First-principles data

According to PBE0@PBE, the wurtzite aluminum phosphide(10-10) surface (10.1 Å thick film) has a calculated lowest direct bandgap of 3.397 eV. As measured, bulk AlP (phase not stated) has a smallest direct gap of 3.62 eV (77 K). According to r2SCAN, Zn5S3SeTe (Imm2) has a calculated lowest direct bandgap of 1.683 eV. According to r2SCAN, the (111) surface of Cs2SnI6 (Fm-3m) (6.7 Å film) has a calculated lowest direct bandgap of 0.985 eV. At the HSE06@PBE level, the (001) surface of SnF2 (P41212) (8.5 Å film) shows a calculated lowest direct bandgap of 5.399 eV. According to HSE06, alpha-tellurium dioxide (P4_12_12) has a calculated lowest direct bandgap of 4.200 eV. Experiment gives TeO2 (P41212) a smallest direct gap of 3.79 eV (alpha-TeO2 (paratellurite), powder, diffuse reflectance spectroscopy). At the HSE06@PBE level, CdMgTe2 (I-42d) shows a calculated lowest direct bandgap of 2.336 eV. According to HSE06@PBE, the zinc tantalate(0 0 1) surface (C2) (11.7 Å thick film) has a calculated lowest direct bandgap of 5.796 eV. Experiment gives bulk ZnTa2O6 (Pbcn) a band gap of 4.36 eV. According to PBEsol, the SnGeO4(1 0 0) surface (Cmmm) (9.7 Å thick film) has a calculated lowest direct bandgap of 0.649 eV. At the revPBE level, the SnGeS2(0 1 0) surface (Cm) (7.8 Å thick film) shows a calculated lowest direct bandgap of 1.029 eV. At the HSE06 level, the Al3PAsSb(0 1 0) surface (Imm2) (6.2 Å thick film) shows a calculated lowest direct bandgap of 0.880 eV. At the PBE+D3(BJ) level, the (110) surface of C (Fd-3m) (6.3 Å film, hydrogen-capped) shows a calculated lowest direct bandgap of 2.264 eV. In the lab, bulk C (diamond, Fd-3m) shows a smallest direct gap of 7.3 eV (Γ25'v to Γ15c). At the PBE0@PBE level, PbCl2-type strontium fluoride shows a calculated lowest direct bandgap of 10.31 eV.